Compound & Symmetry & Case & Method & Result & experiment \\
\hline
HfPtSi & Pnma & - & r2SCAN & unit-cell parameter a 6.563 angstrom; b-axis lattice constant 3.882 angstrom; length of lattice vector c 7.517 angstrom; crystal density 13.93 g/cm^3; mean nearest-neighbour distance 2.554 angstrom; closest atom–atom distance 2.465 angstrom & a = 6.55, b = 3.881, c = 7.505 Å (quoted from experiment, on the paper's own axes) \\
ordered In$_{0.5}$Al$_{0.5}$Sb & R3m & point defect Ge$_{\mathrm{Al}}$, 1 in every 7 substituted & PBEsol & unit-cell parameter a 4.502 angstrom; length of lattice vector c 21.99 angstrom; average of the 4 shortest interatomic distances from the doping site 2.739 angstrom; ΔV/V (per-atom volumes) 1.089 % & - \\
ordered MoS$_{0.5}$Se$_{1.5}$ & P$\bar{1}$ & - & rev-vdW-DF2 & unit-cell parameter a 3.268 angstrom; b-axis lattice constant 5.657 angstrom; length of lattice vector c 13.29 angstrom & - \\
CdSe$_3$Zn$_2$ & P3m1 & - & PBE & unit-cell parameter a 4.150 angstrom; length of lattice vector c 10.24 angstrom & - \\
kesterite Cu$_2$NiSe$_4$Sn & - & - & PBEsol & unit-cell parameter a 5.541 angstrom; length of lattice vector c 11.19 angstrom & a = 5.665, c = 11.34 Å (powder X-ray diffraction) \\
GeSb2SeTe3 & R3m & - & rev-vdW-DF2 & unit-cell parameter a 4.219 angstrom; length of lattice vector c 40.61 angstrom; crystal density 6.190 g/cm^3; mean nearest-neighbour distance 2.936 angstrom; average layer spacing d$_{avg}$ 13.54 angstrom & - \\
AuCuSn & I4/mmm & - & PBE & unit-cell parameter a 4.169 angstrom; length of lattice vector c 12.96 angstrom; crystal density 11.19 g/cm^3; mean nearest-neighbour distance 2.714 angstrom; closest atom–atom distance 2.682 angstrom & - \\
TaW$_2$ & - & (10$\bar{1}$0)-oriented slab, film thickness ~8 Å, {211}-oriented with respect to the parent cubic axes & PBE & unit-cell parameter a 2.793 angstrom; b-axis lattice constant 4.550 angstrom; mean nearest-neighbour distance 2.617 angstrom; thickness between the outermost atoms 6.189 angstrom & - \\